monoclinic Al1 B2 Li1 O5 [#15] / Boltzmann equation in r²SCAN / relative coherence contribution to the lattice thermal conductivity at room temperature (BTE, r2SCAN): 24 % / ratio of the largest to the smallest principal lattice thermal conductivity at room temperature calculated with r2SCAN: 1.4 / r2SCAN average phonon linewidth-to-frequency ratio at room temperature: 3.6 %
orthorhombic Be1 F5 Lu1 [#62] / r²SCAN / density ρ: 4.52 g cm⁻³ / cohesion energy: 5.73 eV/atom
trigonal Li1 Rh1 S1 Se1 [#156], carriers: holes / a model fitted to full electron-phonon transport (PBEsol, on bands fitted to HSE06's, with spin-orbit coupling) / highest direction-averaged hole power factor (PF), modeled by a fit to full matrix elements: 20 μW/(cm K²)
hexagonal GST124 [#166] / r²SCAN+D4 with independent particles and r²SCAN+D4's gap / independent-particle electronic dielectric constant: 39.86 / spread in the absorption edge across light polarizations: 0.02 eV
trigonal Al1 Na1 S6 Si2 [#145] / r²SCAN / average volume per atom: 23.0 Å³/atom
hexagonal Be4 C1 Si3 Zr4 [#187] / a learned potential, on a structure that the potential relaxed and DFT didn't / volume of the MLFF-optimized structure without DFT optimization: 13.32 Å³/atom / E_f (MLIP energy and geometry, not DFT-relaxed): -0.674 eV/atom / ML-potential decomposition energy (negative if stable, structure relaxed by the potential and not by DFT): 82 meV/atom
Li2IrN [Immm] / r²SCAN / density ρ: 7.83 g cm⁻³ / energy relative to competing phases: -107 meV/atom / cohesion energy: 4.22 eV/atom / D(E_F): 0.24 per eV per atom
löllingite-type ruthenium diarsenide / r²SCAN+rVV10 / average volume per atom: 16.7 Å³/atom; vs expt.: volume 16.61 Å³/atom (diffraction)
wurtzite-kesterite copper zinc silicon selenide / r²SCAN+rVV10 / magnetization M: 0.00 μB per atom
beta-GaS [P63/mmc] / r²SCAN, of the electrons alone / refractive index anisotropy (Δn): 0.325 / real part of the refractive index: 2.421; vs expt.: refractive index 2.715 (at 633 nm)
monoclinic Cu2 Ga2 S1 Se3 [#6] / the Wannier-Mott model (on r²SCAN's masses and permittivity) / exciton radius in the hydrogenic Wannier-Mott model: 58.1 Å / exciton binding energy E_b (Wannier–Mott model): 0.014 eV
Mg2GeO4 [Pnma], temperature: 300, bands: hse06, carriers: electrons, doping: 19 / strained cells' stresses (r²SCAN) / longitudinal elastic constant supplied to AMSET: 223 GPa